MoPbO₄ (#109)
functional: SevenNet-l3i5 (machine-learned potential)
volume: 14.9 A^3/atom
experiment: MoPbO4 (I41/a): volume 14.90 Å³/atom (diffraction)

Ti₃V₅Cr₁₆ (#215)
functional: PBEsol
volume: 12.4 A^3/atom

GdNiGa (#189)
functional: PBEsol
volume: 17.4 A^3/atom

KCuH₂ (#122)
functional: MACE-MPA-0 (machine-learned potential)
volume: 14.2 A^3/atom

SrPb₃Sb₂O (#44)
functional: PBEsol
volume: 27.8 A^3/atom

Al₄Ir₂CoNi (#12)
functional: SevenNet-0 (machine-learned potential)
remark: doubtful
volume: 13.0 A^3/atom

Ru₆CuIr₂Co₆ (#8)
functional: PBEsol
remark: not the ground state
volume: 12.2 A^3/atom

CoPd (#187)
functional: PBEsol
volume: 12.7 A^3/atom

CdIn₄Sn₄ (#8)
functional: r2SCAN
volume: 26.5 A^3/atom

ordered SiSbTe₁.₅S₁.₅ (#1)
functional: SevenNet-l3i5+D3(BJ) (machine-learned potential)
volume: 26.9 A^3/atom

Co6Si3Ge (Cm)
functional: MACE-MPA-0 (machine-learned potential)
volume: 11.9 A^3/atom

GeCr2VS6 (R3)
functional: MACE-MPA-0 (machine-learned potential)
volume: 17.8 A^3/atom